Computed values

formula & symmetry & case & functional & remark & result & experiment \\
\hline
Cd$_3$F$_2$Br$_2$Cl$_2$ & Fmmm & +1% uniaxial deformation along [010] & DFT (PBEsol) & - & mean atomic volume 28.2 Å^3/atom & - \\
WC-type NbN & - & biaxially strained by -0.8% in the (10-10) plane & DFT (PBE) & - & electronic DOS in a window of about ±0.2 eV centered on the Fermi energy 0.117 states/eV per atom; E$_{strained}$ − E$_{unstrained}$ 3.221 meV per atom; mean in-plane stress σ$_∥$ (positive = tensile) -5.800 GPa & - \\
barium ruthenium niobium oxide Ba$_2$RuNbO$_6$ & Pmmm & - & DFT (r2SCAN) & doubtful & electronic DOS in a window of about ±0.2 eV centered on the Fermi energy 0.193 states/eV per atom; electron spin polarization in an energy window around E$_F$ -71.73 %; maximum local spin moment 0.921 μB & - \\
In$_3$GaSe$_3$S & - & free-standing 2D crystal, strained +0.75% along both in-plane axes & DFT (r2SCAN) & - & minimum optical phonon frequency ω$_{min}$ at the Γ point (imaginary modes negative) 43.95 cm-1 & - \\
Nd2NiSi3 & P-6m2 & - & DFT (r2SCAN) & - & electronic DOS in a window of about ±0.2 eV centered on the Fermi energy 0.735 states/eV per atom; electron spin polarization in an energy window around E$_F$ 1.62 %; maximum local spin moment 2.790 μB & - \\
TaNbSe$_2$S$_2$I$_4$ & - & free-standing 2D crystal, uniaxial strain of +3% in the sheet plane, transverse to the shortest primitive vector & HSE06@PBE & - & EA 3.23 eV & - \\
HgZnSSe & R3m & - & PET-OMAD-S (machine-learned potential) & - & bulk modulus K 59 GPa & - \\
calcite-type GaBO$_3$ & - & biaxially strained by +1% in the (0001) plane & MACE-MPA-0 (machine-learned potential) & - & E$_{strained}$ − E$_{unstrained}$ 2.616 meV per atom; mean in-plane stress σ$_∥$ (positive = tensile) 4.599 GPa & - \\
RbPb$_2$PBr$_2$ & P-6m2 & - & DFT (PBEsol) & - & VRH shear modulus G 14.33 GPa; Young's modulus (Voigt–Reuss–Hill average) 37.40 GPa; elastic constant C$_{11}$ 42.47 GPa; elastic constant C$_{12}$ 24.38 GPa; elastic constant C$_{13}$ 23.32 GPa & - \\
MgGeO3 & C2/c & - & DFT (PBE) & doubtful & reciprocal of the direction-averaged inverse hole effective mass 4.342 m_0 & - \\
NiCuAl$_2$ intermetallic & P2/m & - & EAM (force field) & doubtful: it relaxed to a cell whose proportions differ from the given one's by over 8% & minimum optical phonon frequency ω$_{min}$ at the Γ point (imaginary modes negative) 83.03 cm-1 & - \\
ilmenite CdTiO3 & R-3 & -2% biaxial strain in the (0001) plane & DFT (PBEsol) & - & total (electronic + ionic) dielectric constant 20.2 & unstrained CdTiO3 (R-3): static permittivity 27 (powder, in the basal plane, infrared reflectance) \\